SrCaTi$_{2}$O$_{6}$ (strontium calcium titanium oxide) in P4/mmm was studied in DFT (PBEsol), where its atomic volume equals 11.6 Å3/atom.
CuBiTe2 in R3m (at 4 GPa) was studied in DFT (PBE) (remark: doubtful), where its lattice parameter a equals 3.946 angstrom and its cell parameter along the c axis equals 23.12 angstrom.
C$_{2}$SiTa in P3m1 was studied in PET-OMAD-S (machine-learned potential), where its softest optical mode frequency at q = 0 (negative if unstable) equals 47.62 cm-1.
Within DFT (PBE), cubic perovskite barium titanium oxide ((001) in-plane biaxial strain of -2%) is found to have an E$_{strain}$ of 11.10 meV atom⁻¹ and a mean biaxial stress (tension positive) of -6.840 GPa.
GeSi in Imm2 (cell parameters taken from SiSn) was studied in GFN1-xTB (tight binding), where its bulk modulus K equals 51 GPa.
intermetallic Fe$_{3}$Co$_{2}$Pt in P2/m ((001) in-plane biaxial strain of +0.75%) was studied in DFT (PBE), where its calculated bandgap equals 0.00 eV.
Within optB88-vdW, B$_{4}$InN$_{5}$ in R3m is found to have an electronic density of states near the Fermi level (within about 0.2 eV) of 0.160 states/eV per atom.
Within DFT (LDA), calcium hydride in P4$_{2}$/mnm is found to have an atomic volume of 14.6 Å3/atom. Experimentally, CaH2 (Pnma) has a volume of 11.98 Å³/atom (diffraction).
Within PBE0@PBE, Au$_{2}$Cl$_{3}$Cs$_{2}$I$_{3}$ in Fmm2 (uniaxially strained by -3.6% along [001], zero transverse strain) is found to have a calculated bandgap of 1.69 eV.
Within DFT (PBEsol), NaLiFe2P2 in P4mm (+0.5% biaxial strain in the (001) plane) is found to have an electronic density of states near the Fermi level (within about 0.2 eV) of 0.441 states/eV per atom, an E$_{strain}$ of 0.389 meV atom⁻¹ and a mean biaxial stress (tension positive) of 0.887 GPa.
CsO in Immm (-1% biaxial strain in the (100) plane) was studied in DFT (PBEsol) (remark: without LO-TO splitting), where its highest Γ-point phonon frequency equals 842 cm-1. When unstrained CsO (Immm) is measured, the highest zone-centre phonon is 742.5 cm⁻¹ (powder, Raman).
HfZrTa$_{2}$S$_{8}$ (hafnium zirconium tantalum sulfide) in P2/m was studied in r2SCAN+rVV10, where its electronic density of states near the Fermi level (within about 0.4 eV) equals 0.313 states/eV per atom.
Within r2SCAN+D3(BJ)-ATM, GaInPSb in R3m ((0001) in-plane biaxial strain of -1.5%) is found to have an atomic volume of 26.4 Å3/atom.
Ni2SiAl in P4/mmm was studied in DFT (PBE), where its volumetric mass density equals 6.194 g/cm3, its avg. NN distance r$_{NN}$ equals 2.468 angstrom, its lattice parameter a equals 3.975 angstrom, its cell parameter along the c axis equals 2.926 angstrom and its ⟨d$_{NN}$⟩ (Si site, 8-fold coordination) equals 2.468 angstrom.
Ta6MnCoC8 in C2/m was studied in DFT (PBE) (remark: doubtful: it includes the strain energy of another functional's geometry), where its formation energy from the elements equals -0.22 eV per atom.
Within DFT (PBEsol), cryolite-type sodium hexafluoroscandate ((001) in-plane biaxial strain of -2%) is found to have an E$_{strain}$ of 3.851 meV atom⁻¹ and a mean biaxial stress (tension positive) of -1.998 GPa.
intermetallic Co$_{5}$Pd$_{2}$ in C2/m was studied in MACE-MPA-0 (machine-learned potential) (remark: without LO-TO splitting), where its highest Γ-point phonon frequency equals 240 cm-1.
PbSeO4 in C2/c was studied in revPBE (remark: doubtful), where its harmonic average of the effective mass of holes over crystal directions equals 0.934 m₀.
TiHf2TaSi4 in Pmmm was studied in MACE-MPA-0 (machine-learned potential), where its atomic volume equals 16.4 Å3/atom.
Within DFT (PBEsol), Fe3Co2Mn in P4/mmm (remark: doubtful: it includes the strain energy of another functional's geometry) is found to have a formation energy from the elements of 0.06 eV per atom.
Within MACE-MPA-0 (machine-learned potential), N$_{8}$Si$_{5}$Zr in Pm is found to have an atomic volume of 11.6 Å3/atom.
Al$_{2}$NP in P3m1 ((0001) in-plane biaxial strain of +2%) was studied in DFT (PBEsol) (remark: without LO-TO splitting), where its highest Γ-point phonon frequency equals 645 cm-1.
zinc tin nitride in R3m ((11$\bar{2}$0) in-plane biaxial strain of +2.25%) was studied in PBE+D3(BJ), where its atomic volume equals 14.4 Å3/atom.
Within DFT (PBEsol), ScVGaAs in Pmn21 (at 16 GPa) is found to have a lattice parameter a of 3.612 angstrom, a unit cell dimension b of 6.445 angstrom, a cell parameter along the c axis of 4.991 angstrom, a volumetric mass density of 6.875 g/cm3, an avg. NN distance r$_{NN}$ of 2.475 angstrom and a d$_{max}$ from As to its first coordination shell of 3.121 angstrom.